Computed values

Crystal & Symmetry & System & Functional & Remark & Result & lab value \\
\hline
ordered Sr$_{0.5}$Ca$_{0.5}$AgP & P$\bar{3}$m1 & - & DFT-PBEsol & - & bulk modulus 67 GPa & - \\
hcp Pd & P6$_{3}$/mmc & - & DFT-PBEsol & - & elastic Debye temperature 263.8 K & Pd (phase not stated): Debye temperature = 275 K (calorimetric, from data near half the Debye temperature) \\
NbCu$_{2}$Pt & P4/mmm & - & DFT-PBEsol & - & bulk modulus 194 GPa & - \\
TiAuAl & P$\bar{6}$m2 & - & rev-vdW-DF2 & - & volume 16.6 Å³/atom & - \\
B$_{5}$N$_{3}$PAs & Imm2 & - & r2SCAN+SOC & - & volume 8.3 Å³/atom & - \\
LiSrCuClF$_{5}$ & P1 & - & DFT-r2SCAN & doubtful & hole mass (harmonic mean over directions) 6.347 m_e & - \\
Cu2STe & P-4m2 & +1.6% biaxial strain in the (100) plane & DFT-r2SCAN & - & lattice constant c 5.778 Å; density 5.697 g/cm³; mean distance to the nearest neighbour 2.317 Å; shortest distance from S to its first shell of neighbours 2.237 Å; longest distance from S to its first shell of neighbours 2.237 Å; strain normal to the (100) plane -1.950 % & - \\
ordered CaAl$_{2}$Se$_{0.5}$S$_{3.5}$ & Pm & - & DFT-PBEsol & - & static dielectric constant 10.6 & - \\
FeMo$_{3}$Al$_{2}$ & P3m1 & - & DFT (LDA) & not the ground state & density of states within about 0.4 eV of the Fermi level 0.733 states/eV per atom; spin polarisation near the Fermi level 15.00 %; largest spin moment on one atom 1.605 μB & - \\
Co$_{8}$N & Fm$\bar{3}$m & same cell size and shape as Mn$_{8}$N & MACE-MPA-0 (machine-learned potential) & - & lowest optical phonon at the zone centre (negative if imaginary) 98.52 cm⁻¹ & - \\
SnPbSeTe & Pmn2$_{1}$ & - & rVV10 & - & formation energy -0.39 eV/atom & - \\
marcasite-type FeSe2 & Pnnm & - & DFT (LDA) & - & volume 15.5 Å³/atom & volume = 16.51 Å³/atom (148 K, diffraction) \\
MnZnSi & P4/nmm & - & optB88-vdW & not the ground state & magnetic moment 0.57 μB/atom & - \\
AsSeBr & P2$_{1}$/m & - & PET-MAD-S 1.6+D3(BJ) (machine-learned potential) & - & lowest optical phonon at the zone centre (negative if imaginary) 48.39 cm⁻¹ & - \\
AcScTeO$_{6}$ & P312 & +1% strain applied along the [0001] axis & DFT-HSE06 & - & theoretical band gap 4.88 eV & - \\
K$_{2}$InBiCl$_{6}$ & R3 & sheared by +2.25% between the [11$\bar{2}$0] and [0001] axes & DFT-PBEsol & - & energy relative to the unstrained cell 0.398 meV/atom; shear stress 0.172 GPa & - \\
La$_{6}$Cd$_{3}$In & Pmm2 & - & DFT-r2SCAN & - & volume 31.9 Å³/atom & - \\
ordered CdS$_{0.6}$Se$_{0.2}$Te$_{0.2}$ & R3m & - & Stillinger-Weber (force field) & - & elastic constant C44 30.37 GPa; Poisson's ratio (Hill average) 0.255; longitudinal speed of sound in a polycrystal 4.307 km/s; transverse speed of sound in a polycrystal 2.469 km/s; elastic Debye temperature 272.1 K & - \\
V$_{3}$Ru & Immm & - & DFT-r2SCAN & - & volume 13.2 Å³/atom & - \\
Hg4MgS4Se & R3m & - & DFT-r2SCAN & - & density 6.592 g/cm³; mean distance to the nearest neighbour 2.542 Å; lattice constant a 4.201 Å; lattice constant c 51.11 Å; mean distance from the Mg site to its 4 nearest neighbours 2.532 Å & - \\
Ta$_{3}$In & P4/mmm & - & DFT-r2SCAN & - & lattice constant a 3.432 Å; lattice constant c 6.355 Å; density 14.59 g/cm³; mean distance to the nearest neighbour 2.868 Å & - \\
Nb$_{4}$TaC$_{2}$N$_{3}$ & P$\bar{6}$m2 & - & HSEsol & - & volume 10.8 Å³/atom & - \\
Ba$_{2}$SrCdS$_{4}$ & P2/m & - & DFT-PBEsol & - & formation energy -1.70 eV/atom & - \\
ordered SrCo$_{3}$Al$_{1.5}$Ga$_{0.5}$ & P$\bar{6}$m2 & - & vdW-DF & - & density of states within about 0.4 eV of the Fermi level 1.168 states/eV per atom; spin polarisation near the Fermi level -53.82 %; largest spin moment on one atom 0.739 μB & - \\
MnAu$_{2}$Ga & Fm$\bar{3}$m & - & PET-OMat-S (machine-learned potential) & - & formation energy -0.13 eV/atom & - \\
ordered In$_{0.6}$Al$_{0.4}$P$_{0.4}$Sb$_{0.6}$ & R3m & - & DFT-r2SCAN & - & volume 29.0 Å³/atom & - \\
AgInSiSe$_{4}$ & I$\bar{4}$ & - & mBEEF & - & volume 27.1 Å³/atom & - \\
Sr3PbSe4 & P4/mmm & +1% biaxial strain in the (001) plane, other dimensions held & DFT-r2SCAN & - & energy relative to the unstrained cell 2.287 meV/atom; mean in-plane stress, positive in tension 1.163 GPa & - \\
CuScSe$_{2}$ & P4/mmm & - & DFT-HSE06 & - & density of states within about 0.2 eV of the Fermi level 0.226 states/eV per atom; mean Fermi velocity 5.180 10⁵ m/s & - \\
zinc-blende InP & - & - & DFT-PBEsol & - & volume 25.3 Å³/atom & volume = 25.03 Å³/atom (diffraction) \\
Ni$_{2}$AuCd & P4/mmm & +0.5% strain applied along the [100] axis & HSEsol+SOC & - & theoretical band gap 0.00 eV & - \\
MnPd$_{2}$Pb & Fm$\bar{3}$m & (001) plane strained biaxially by +1.2% & DFT-HSE06 & - & volume 17.6 Å³/atom & - \\